DFT results

Calculations on Mg3ZnS3Se (Pmm2) (biaxially strained by -1% in the (001) plane) with PBEsol yield a volume of 22.3 Å³/atom.
With PET-MAD-S 1.6 (machine-learned potential), we obtain for Hf3ZrO8 (P-42m) (+1% uniaxial strain along [001]) a volume of 11.2 Å³/atom.
With PET-OMAD-S (machine-learned potential), we obtain for LiCaAgAl (F-43m) (external pressure of 5 GPa) a volume of 17.6 Å³/atom.
Calculations on Ge5C3 (Pm) (external pressure of 3 GPa) with r2SCAN yield a volume of 13.5 Å³/atom.
With PBEsol, we obtain for Cd5SeTe4 (R3m) (-2.4% biaxial strain in the (0001) plane) a volume of 32.1 Å³/atom.
Calculations on Zn3P2 (Pn-3m) with PET-MAD-S 1.6 (machine-learned potential) yield a volume of 18.0 Å³/atom. As measured, Zn3P2 (P42/nmc) has a volume of 18.59 Å³/atom (diffraction).
With PBEsol, we obtain for 2H-SiC (P63mc) (-0.75% biaxial strain in the (0001) plane) a volume of 10.2 Å³/atom. As measured, unstrained SiC (P63mc) has a volume of 10.34 Å³/atom (diffraction).
With PBE+U, we obtain for Li2MoNi3O8 (P6_3mc) a volume of 10.2 Å³/atom.
With SevenNet-0 (machine-learned potential), we obtain for TiTaNbN3 (Imm2) (biaxially strained by +2.4% in the (010) plane) a volume of 10.9 Å³/atom.
Calculations on Pt3Ni3Ge2Si (Pm) (-1.5% biaxial strain in the (001) plane) with PET-OMat-S (machine-learned potential) yield a volume of 13.6 Å³/atom.
Calculations on AlScFe2O6 (R3) with PET-OMat-S (machine-learned potential) yield a volume of 10.4 Å³/atom.
With SevenNet-0 (machine-learned potential), we obtain for Mn6SnGeC2 (P4/mmm) (+2% axial strain in the [001] direction) a volume of 11.5 Å³/atom.
Calculations on Ba2TiNbSe6 (P-3m1) with SevenNet-0 (machine-learned potential) yield a volume of 26.8 Å³/atom.
Calculations on Pt4GeV (P-6m2) (biaxially strained by -2.4% in the (0001) plane) with PBEsol yield a volume of 14.5 Å³/atom.
Calculations on HfMoO5 (I4mm) with PBEsol yield a volume of 19.0 Å³/atom.
With optB88-vdW, we obtain for MnZnSe2 (P-3m1) a volume of 20.0 Å³/atom.
With PBE, we obtain for YBa2Cu3O7 (Pmmm) a volume of 13.8 Å³/atom. When YBa2Cu3O7 (Pmmm) is measured, the volume is 13.24 Å³/atom (diffraction).
Calculations on beta-cesium chloride (biaxially strained by -2% in the (001) plane) with PET-OMAD-S (machine-learned potential) yield a volume of 39.5 Å³/atom. Experiment gives unstrained CsCl (Fm-3m) a volume of 43.24 Å³/atom (diffraction).
With PET-OMat-S (machine-learned potential), we obtain for CoAgCuAl (I-4m2) (-1% biaxial strain in the (001) plane) a volume of 13.5 Å³/atom.
Calculations on Li2GaInO4 (C2/m) with r2SCAN yield a volume of 9.9 Å³/atom.
Calculations on Mn3CoO4 (R-3m) with PBEsol yield a volume of 9.8 Å³/atom.
Calculations on PdNi3GeSi3 (Pm) with PBE yield a volume of 13.3 Å³/atom.
Calculations on V2O4Se (C2/m) (external pressure of 6 GPa) with LDA yield a volume of 16.4 Å³/atom.
Calculations on Si2CN4 (Aea2) (-1% biaxial strain in the (001) plane) with PET-OMAD-S (machine-learned potential) yield a volume of 13.1 Å³/atom.
Calculations on 3R-copper aluminum oxide with rigid-ion Morse (force field) yield a volume of 9.8 Å³/atom. In experiments on CuAlO2 (R-3m), the volume is 10.04 Å³/atom (diffraction).
With PBEsol, we obtain for Co3IrSi8 (C2/m) a volume of 13.1 Å³/atom.
With r2SCAN, we obtain for PtAl2 (platinum dialuminide) (I4/mcm) a volume of 16.1 Å³/atom. In experiments on PtAl2 (Fm-3m), the volume is 17.20 Å³/atom (diffraction).
With Stillinger-Weber (force field), we obtain for CdZnSSe (P3m1) a volume of 23.8 Å³/atom.
Calculations on Na2MnCl4 (Pbam) with SevenNet-l3i5 (machine-learned potential) yield a volume of 23.2 Å³/atom. In experiments on Na2MnCl4 (Pbam), the volume is 22.66 Å³/atom (diffraction).
With PET-OMAD-S (machine-learned potential), we obtain for anti-Ruddlesden–Popper Ca4As2O (I4/mmm) a volume of 22.1 Å³/atom.
Calculations on GeY2Te4 (I-4m2) with PBE yield a volume of 32.7 Å³/atom.
Calculations on Sn (tin) (P6_3/mmc) with PET-OMat-S (machine-learned potential) yield a volume of 36.8 Å³/atom. When Sn (I41/amd) is measured, the volume is 27.06 Å³/atom (298 K, diffraction).